DFT results

formula & symmetry & case & method & volume [Å³/atom] & experiment \\
\hline
SrGeO₃ & P2₁2₁2₁, #19 & - & DFT (PBE) & 15.6 & SrGeO3 (C2/c): volume = 15.91 Å³/atom (293 K, diffraction) \\
CsBaCl₃ (cesium barium chloride) & Pnma, #62 & - & r2SCAN+rVV10 & 35.2 & - \\
La-Co-Bi compound La₆CoBi₂ & P2₁/c, #14 & - & DFT (r2SCAN) & 34.2 & - \\
RbXeF7 & Cm & - & DFT (r2SCAN) & 16.8 & - \\
Ag₂SnBr₆ (silver tin bromide) & P3̄1m, #162 & - & r2SCAN+rVV10 & 29.2 & - \\
CoO2 & I-42d & - & r2SCAN+U & 19.0 & CoO2 (Cm): volume = 10.12 Å³/atom (diffraction) \\
AgNO2 & Imm2 & - & hybrid DFT (HSE06) & 16.4 & volume = 14.10 Å³/atom (diffraction) \\
YCo₃Si (yttrium cobalt silicide) & P4mm, #99 & no spin & DFT (r2SCAN) & 14.1 & - \\
La7Pt4As6 & R-3m & - & DFT (r2SCAN) & 26.0 & - \\
AgTe3I & Pma2 & - & r2SCAN+rVV10 & 34.7 & AgTe3I (Pmna): volume = 33.55 Å³/atom (diffraction) \\
LuNi₂Si (lutetium nickel silicide) & Cmcm, #63 & - & DFT (r2SCAN) & 14.5 & - \\
NbS₄ (niobium sulfide) & C2/m, #12 & no spin & HSEsol & 25.1 & - \\
ScP₃O₉ & P6̄c2, #188 & - & r2SCAN0 & 15.0 & ScP3O9 (I-43d): volume = 14.24 Å³/atom (diffraction) \\
AgAuTcI₆ (silver gold technetium iodide) & R3, #146 & - & r2SCAN+rVV10 & 33.0 & - \\
CaB₂C₆ & Cmmm, #65 & - & DFT (r2SCAN) & 11.5 & - \\
MnVO3 & Cmcm & - & r2SCAN+U & 14.8 & - \\
NaYSe₂ (sodium yttrium selenide) & C2/m, #12 & - & DFT (r2SCAN) & 25.2 & - \\
Li₂BaBeAs₂ (lithium barium beryllium arsenide) & I4/mmm, #139 & no spin & DFT (r2SCAN) & 23.2 & - \\
LaB₂N₃ & P6̄2m, #189 & - & DFT (r2SCAN) & 11.5 & - \\
NiB₄ (nickel boride) & Pnnm, #58 & - & DFT (r2SCAN) & 7.4 & - \\
Tb-Mg-Cd compound TbMgCd₄ & F4̄3m, #216 & - & DFT (PBE) & 23.7 & - \\
TiMo₄B₁₅ (titanium molybdenum boride) & R3m, #160 & - & DFT (PBE) & 8.4 & - \\
SrHfO₃ (strontium hafnium oxide) & R3̄c, #167 & - & hybrid DFT (HSE06) & 13.7 & - \\
Sc2NiIr & Fm-3m & - & DFT (r2SCAN) & 16.2 & - \\